{"compound": "GaSb3Se4Te2", "space_group": "R3m", "method": "r2SCAN+rVV10", "volume per atom [Å³/atom]": 27.4}
{"compound": "Pd3Ir2", "space_group": "C2/m", "method": "DFT-LDA", "DOS within ~0.4 eV of EF [states/eV per atom]": 1.212}
{"compound": "BiGa2Cs2AsO", "space_group": "Cm", "method": "DFT-LDA", "remark": "doubtful", "hole effective mass mh* harmonically averaged over directions [m_e]": 0.316}
{"compound": "Li2RbCsS2", "space_group": "P4mm", "method": "DFT (PBEsol)", "formation energy [eV atom⁻¹]": -1.24}
{"compound": "CaTlSbBr2Cl4", "space_group": "C2", "method": "ωB97X", "remark": "doubtful: it includes the strain energy of another functional's geometry", "E_mix (ref. CaTlSbCl6 and CaTlSbBr6, both P312) [meV per atom]": -1.707}
{"compound": "t-ZrO2", "system": "at 10 GPa", "method": "DFT (PBEsol)", "bulk modulus B [GPa]": 242, "measured": "ZrO2 (P21/c) at ambient pressure: bulk modulus = 187 GPa (single crystal, average of single-crystal elastic constants from Brillouin scattering)"}
{"compound": "As2S3", "space_group": "C2/m", "method": "r2SCAN+D3(BJ)", "volume per atom [Å³/atom]": 21.6, "measured": "As2S3 (P21/c): volume = 23.14 Å³/atom (diffraction)"}
{"compound": "Cd4As5P3", "space_group": "P2", "method": "r2SCAN meta-GGA", "bulk modulus B [GPa]": 47}
{"compound": "Ga2Al3N5", "space_group": "I4/mmm", "system": "at 2 GPa", "method": "DFT (PBEsol)", "lowest zone-center optical phonon frequency (negative if imaginary) [cm^-1]": 145.6, "direction-averaged lattice contribution to the thermal conductivity at 300 K [W m⁻¹ K⁻¹]": 25.29, "κph(300 K) perpendicular to the c axis [W m⁻¹ K⁻¹]": 27.74, "directionally averaged lattice thermal conductivity at 300 K without isotope scattering [W m⁻¹ K⁻¹]": 25.44}
{"compound": "elpasolite AlKCs2F6", "method": "DFT-LDA", "volume per atom [Å³/atom]": 16.1}
{"compound": "Fe2O5", "space_group": "C2/m", "method": "HSE06 hybrid DFT", "remark": "not the ground state", "DOS within ~0.2 eV of EF [states/eV per atom]": 0.143, "spin polarization near EF [%]": 11.97, "largest single-site spin moment (m_max) [μ_B]": 2.848}
{"compound": "Cu3Ni2Ba", "space_group": "P6/mmm", "method": "HSE06 hybrid DFT", "DOS within ~0.2 eV of EF [states/eV per atom]": 0.274}
{"compound": "SnWSSe3", "space_group": "Pmn21", "method": "rVV10", "bulk modulus B [GPa]": 32}
{"compound": "GeSiO4", "space_group": "Cmmm", "system": "+2% biaxial strain in the (001) plane", "method": "DFT (PBEsol)", "volume per atom [Å³/atom]": 8.9}
{"compound": "In2AlGa2Sb5", "space_group": "R3m", "method": "AM05", "formation energy [eV atom⁻¹]": -0.09}
{"compound": "Au2AgInSb", "space_group": "P3m1", "method": "DFT (PBEsol)", "DOS within ~0.2 eV of EF [states/eV per atom]": 0.378, "free-carrier plasma energy averaged over all directions [eV]": 6.298, "basal-plane Drude plasma energy ħω_p [eV]": 6.598, "Drude plasma frequency for light polarized along c [eV]": 5.652, "⟨ρλ⟩ (orientational average) [10⁻¹⁶ Ω m²]": 12.16, "ρλ perpendicular to the c-axis [10⁻¹⁶ Ω m²]": 11.40}
{"compound": "K2SrCd2S4", "space_group": "C2/m", "method": "HSE06 hybrid DFT", "remark": "without LO-TO splitting", "highest Γ-point phonon frequency [cm^-1]": 298}
{"compound": "Mg2CaTe3", "space_group": "Cmcm", "method": "HSEsol", "calculated energy band gap [eV]": 2.13}
{"compound": "Ag2Cu2TiTe4", "space_group": "I-42m", "method": "r2SCAN meta-GGA", "lowest zone-center optical phonon frequency (negative if imaginary) [cm^-1]": 45.12}
{"compound": "CaBiSbF8", "space_group": "Cm", "method": "DD-RSH-CAM", "calculated energy band gap [eV]": 8.21}
{"compound": "CuGe2P3", "space_group": "Imm2", "system": "on the lattice of CuSi2P3", "method": "AM05", "DOS within ~0.2 eV of EF [states/eV per atom]": 0.070}
{"compound": "Ba3Bi2", "space_group": "R-3", "method": "DFT (PBEsol)", "volume per atom [Å³/atom]": 44.6}
{"compound": "Sc3PdGa2", "space_group": "P4/mmm", "method": "PET-OMat-S (machine-learned potential)", "remark": "without LO-TO splitting", "highest Γ-point phonon frequency [cm^-1]": 241}
{"compound": "BeZnTe2", "space_group": "R3m", "system": "+1.2% biaxial strain in the (0001) plane", "method": "MACE-MPA-0 (machine-learned potential)", "volume per atom [Å³/atom]": 26.7}